Simulation summary

Compound; Space group; Case; Method; Remark; Result; measured
PuIn2; Fd-3m; -; PBEsol; doubtful; formation energy -0.26 eV per atom; -
Sr4Sb2O; I4mm; -; SevenNet-l3i5 (machine-learned potential); -; "elastic constant C44 15.59 GPa; Poisson's ratio (Hill average) 0.292; longitudinal speed of sound in a polycrystal 3.634 km/s; transverse speed of sound in a polycrystal 1.971 km/s; elastic Debye temperature 207.9 K"; -
Ti2ZnGa3; Cmmm; under uniaxial strain of -1.5% in the [100] direction, other dimensions fixed; r2SCAN; -; "mean distance to the nearest neighbour 2.671 Å; shortest distance from Ti to its first shell of neighbours 2.674 Å; longest distance from Ti to its first shell of neighbours 2.903 Å"; -
Sc4AsTeSeS; Imma; ordered Imma structure with 50% unlike-atom pairs; HSE06; doubtful: it includes the strain energy of another functional's geometry; formation energy -1.69 eV per atom; -
CsPdO6Br; P312; same cell size and shape as CsPdO6I; DD-r2SCANH; -; calculated smallest direct gap 3.217 eV; -
Ni7Pd2; P-62m; -; PBEsol; -; lowest optical phonon at the zone centre (negative if imaginary) 36.53 cm⁻¹; -
tetragonal WB; -; under an applied pressure of 10 GPa; CHGNet 0.3.0 (machine-learned potential); -; volume 10.2 Å³ per atom; WB (I41/amd) at ambient pressure: volume 10.27 Å³/atom (diffraction)
Ca4ZnS5; R-3m; same cell size and shape as Ca4ZnSe5; r2SCAN; -; mean electron effective mass 0.43 electron masses; -
InAl2N2As; P3m1; same cell size and shape as GaAl2N2As; r2SCAN; doubtful; "reflectance at 589 nm 43.05 %; refractive index at 589 nm 1.647"; -
beta-GaS; P63/mmc; -1.5% uniaxial strain along [11-20]; HSE06+D3; -; "calculated smallest direct gap 2.965 eV; hole mass (harmonic mean over directions) 0.540 m_e; energy relative to the unstrained cell 1.836 meV/atom; uniaxial stress, positive in tension -1.737 GPa"; unstrained GaS (P63/mmc): smallest direct gap 3.05 eV
Hf3NbCu4; P4/mmm; -; LDA; -; density of states within about 0.2 eV of the Fermi level 1.136 states/eV per atom; -
CaSnCl4; C2/m; under biaxial strain of +2.4% in the (100) plane; RS-DDH; -; calculated band gap 4.64 eV; -
CoPd4Ni2Au; P4mm; -; HSE06; -; "density of states within about 0.2 eV of the Fermi level 0.377 states/eV per atom; spin polarisation near the Fermi level -47.83 %; largest spin moment on one atom 2.442 μB"; -
TaCoTe2; P21/c; at 6 GPa; rev-vdW-DF2; -; volume 20.2 Å³ per atom; TaCoTe2 (P21/c) at ambient pressure: volume 22.21 Å³/atom (298 K, diffraction)
ZnCu7; Fm-3m; -; PBEsol; -; "density of states within about 0.2 eV of the Fermi level 0.309 states/eV per atom; shear modulus (Hill average) 42.94 GPa; Young's modulus (Hill average) 118.0 GPa; elastic constant C11 182.0 GPa; elastic constant C12 144.6 GPa; elastic constant C44 74.13 GPa"; -
IrCu5; R32; -; PBEsol; without LO-TO splitting; highest zone-center phonon frequency 255 cm⁻¹; -